DFT results

[SevenNet-l3i5+D3(BJ) (machine-learned potential)] Hf1 S4 Se1 in P-1, triclinic (remark: doubtful: it relaxed to a cell whose proportions differ from the given one's by over 8%): volume = 20 Å³ per atom
[DFT (r2SCAN)] Sc2TiAlN in P4/mmm: volume = 16 Å³ per atom
[DFT (PBEsol)] Cu2 Fe1 Ga4 in I4/mmm, tetragonal, -3% biaxial strain parallel to (100): volume = 13 Å³ per atom
[DFT (LDA)] Cu2 K1 Na1 Se2 in P-3m1, trigonal, -3% biaxial strain parallel to (0001): volume = 20 Å³ per atom
[DFT (r2SCAN)] C2 Ga1 In1 Mn6 in Fm-3m, cubic: volume = 13 Å³ per atom
[MACE-MPA-0 (machine-learned potential)] Au1 C1 Nb2 in R-3m, rhombohedral: volume = 15 Å³ per atom
[PET-OMat-S (machine-learned potential)] La2TiO5 in Cmcm: volume = 17 Å³ per atom; vs observed: La2TiO5 (Pnma): volume 15.47 Å³/atom (diffraction)
[r²SCAN+rVV10] Cu3 K1 Na2 P2 in R-3m, rhombohedral: volume = 19 Å³ per atom
[PET-OMAD-S (machine-learned potential)] N1 Sc2 Zr1 in Immm, orthorhombic: volume = 18 Å³ per atom
[PET-OMAD-S (machine-learned potential)] Sr3CaAu2Sb2 in P-4m2: volume = 28 Å³ per atom
[DFT (r2SCAN)] Al2 Cu3 Mo3 in P-4m2, tetragonal: volume = 14 Å³ per atom
[DFT (PBEsol)] Nb1 Pt4 V3 in I4/mmm, tetragonal: volume = 14 Å³ per atom
[hybrid DFT (HSE06)] Cs1 Cu1 Se1 in P21/m, monoclinic: volume = 38 Å³ per atom
[DFT (r2SCAN)] Ca3 O1 Si1 in Imma, orthorhombic: volume = 21 Å³ per atom; vs observed: Ca3 O1 Si1 (Pnma): volume 20.98 Å³/atom (diffraction)
[DFT (r2SCAN)] Ir3 Si1 in I4/mcm, tetragonal: volume = 14 Å³ per atom
[hybrid DFT (HSE06)] B1 In1 Ta1 Ti2 in P4/mmm, tetragonal: volume = 16 Å³ per atom